Q: What does vdW-DF2 give for the PtRbO6I(11-20) surface in P312, trigonal (5.2 Å film)?
A: The ionization potential is 5.89 eV.

Q: What does BLYP give for Heusler AlPd2Sc (remark: doubtful: it includes the strain energy of another functional's geometry)?
A: The formation energy is -0.93 eV per atom.

Task: estimate the r²SCAN result for the (100) surface of Cd4SnSe5 in I4/mmm (6.0 Å film).
Answer: surface energy 0.63 J/m²

Task: estimate the rev-vdW-DF2 result for a sheet of alpha-SnO in P4/nmm (3 layers).
Answer: calculated band gap 0.72 eV
Experiment gives SnO (P4/nmm) an optical gap of 4.2 eV (nanostructure, 1 layer, electron energy-loss onset).

Task: estimate the r²SCAN result for a (110) slab of Cu4Al intermetallic in I4/m, tetragonal (12.2 Å film).
Answer: surface energy 1.94 J/m²

Q: What does PET-MAD-S 1.6 (machine-learned potential) give for Pb5SSe2Te2 in C2/m, monoclinic?
A: The volume is 31.1 Å³ per atom.

Q: What does r²SCAN give for neutral interstitial carbon in Ca3Pt3Cu intermetallic in Cmcm, orthorhombic (42-atom cell)?
A: The largest shift of a host atom is 0.483 Å.

Task: estimate the MACE-MPA-0 (machine-learned potential) result for neutral antimony on the hafnium site in HfSbSe4 in C2/m, monoclinic (36-atom cell, from the pure elements) (remark: doubtful: it includes the strain energy of another functional's geometry).
Answer: formation energy 3.70 eV

Task: estimate the r²SCAN result for a (10-10) slab of CsNiI3 (cesium nickel iodide) in P63/mmc, hexagonal (6.8 Å film) (remark: not the ground state).
Answer: ionization potential 4.97 eV

Task: estimate the mBEEF result for substitutional ruthenium on the aluminum site (site 1 of 3) in WAl5 intermetallic in P6322, hexagonal (1 in 40).
Answer: density of states within about 0.4 eV of the Fermi level 0.286 states/eV per atom

Task: estimate the r2SCAN+rVV10 result for neutral interstitial hydrogen in MnPd14Ga intermetallic in P4/mmm, tetragonal (32-atom cell).
Answer: density of states within about 0.4 eV of the Fermi level 0.992 states/eV per atom, spin polarisation near the Fermi level -10.90 %, net spin moment of the cell 13.38 μB and largest spin moment on one atom 4.259 μB

Q: What does SevenNet-0 (machine-learned potential) give for substitutional indium on the aluminum site in Rb2LiAlF6 (rubidium lithium aluminum fluoride) in P-3m1, trigonal (1 in 6)?
A: The substitution energy is 4.66 eV.

Q: What does LDA give for a (110) slab of K2PdF4 (potassium tetrafluoropalladate(II)) in C2/m, monoclinic (5.0 Å film)?
A: The calculated band gap is 1.92 eV.

Q: What does r²SCAN give for Ti2Ag3 intermetallic in P4/nmm, tetragonal?
A: The formation energy is 0.02 eV per atom.

Task: estimate the MACE-MPA-0 (machine-learned potential) result for a neutral calcium monovacancy (next to 4 Ba, 6 Ca and 2 Sr) in Ba3Sr3Ca8 intermetallic in P-1, triclinic (28-atom cell, from the pure elements).
Answer: formation energy 0.89 eV

Q: What does HSE06+D3(BJ) give for a two-dimensional structure of PdNb2Te6 (palladium niobium telluride) in C2/m, monoclinic (1 layer)?
A: The calculated band gap is 0.00 eV.

Task: estimate the r²SCAN result for a (010) slab of YScGe2 (yttrium scandium germanide) in Pmc21, orthorhombic (11.1 Å film).
Answer: mean distance to the nearest neighbour 2.718 Å, distance between the film's outermost nuclei 9.900 Å and shortest distance between two atoms 2.554 Å

Q: What does PET-OMat-S (machine-learned potential) give for Ti2NbWCu2 intermetallic in P4mm, tetragonal?
A: The shear modulus (Hill average) is 55.84 GPa, the Young's modulus (Hill average) is 149.4 GPa, the energy of mixing from TiWCu and TiNbCu in the P4/nmm structure is 4.208 meV/atom, the Poisson's ratio (Hill average) is 0.338, the longitudinal speed of sound in a polycrystal is 5.020 km/s and the transverse speed of sound in a polycrystal is 2.483 km/s.

Task: estimate the PBEsol result for CrRh3 intermetallic in Pm-3m, cubic.
Answer: density of states within about 0.4 eV of the Fermi level 0.989 states/eV per atom, spin polarisation near the Fermi level 34.55 % and largest spin moment on one atom 1.678 μB

Q: What does r2SCAN+D3(BJ)-ATM give for a neutral oxygen monovacancy (site 1 of 7) in Cd2P2O7 (cadmium pyrophosphate) in P-1, triclinic (44-atom cell, from the pure elements)?
A: The formation energy is 4.35 eV.

Q: What does BLYP give for Sc2IrPt3 intermetallic in R-3m, rhombohedral?
A: The density of states within about 0.4 eV of the Fermi level is 0.887 states/eV per atom.

Q: What does BEEF-vdW give for NbW3Mo8 intermetallic in Cmmm, orthorhombic?
A: The calculated band gap is 0.00 eV.

Task: estimate the r2SCAN+rVV10 result for neutral titanium on the cobalt site in TiCrCo2 intermetallic in P4/mmm, tetragonal (32-atom cell, from the pure elements) (remark: doubtful: it includes the strain energy of another functional's geometry).
Answer: formation energy 1.45 eV

Task: estimate the LDA result for Sn3GeS4Se2Te2 in Cm (remark: doubtful: it includes the strain energy of another functional's geometry).
Answer: formation energy -0.28 eV per atom